* MgAg2HfSe4 (I-4): HSE12s calculated smallest valence-to-conduction band gap at the same k-point 3.351 eV, directional harmonic mean hole mass ⟨1/m_h*⟩⁻¹ 1.154 m_0, G_Hill 11.67 GPa, polycrystalline Young's modulus (Hill) 32.27 GPa, single-crystal elastic constant C11 56.70 GPa, single-crystal elastic constant C12 39.58 GPa
* N (P21), at 2 GPa: HSE06+D3 calculated smallest valence-to-conduction band gap at the same k-point 9.204 eV [measured: N2 (Pa-3): optical gap = 8.5 eV (film, 6 K, VUV absorption)]
* PdSBr (C2/m), -1.5% biaxial strain in the (001) plane: GW (G0W0 from PBE) calculated smallest valence-to-conduction band gap at the same k-point 1.661 eV
* Rb2TiWN4 (I-4), +2% biaxial strain in the (001) plane: LAK calculated smallest valence-to-conduction band gap at the same k-point 2.251 eV
* Rb2LaBiS4 (P2/m), at 2 GPa: PBEsol+D3 calculated smallest valence-to-conduction band gap at the same k-point 2.140 eV
* LiLu2NbO6 (P21/c), +0.8% biaxial strain in the (010) plane: DFT-PBEsol calculated smallest valence-to-conduction band gap at the same k-point 3.588 eV
* NaCuSe (P63/mmc): WC calculated smallest valence-to-conduction band gap at the same k-point 0.256 eV
* ZrPt2Se6 (P-31m): MS-PBEl calculated smallest valence-to-conduction band gap at the same k-point 0.957 eV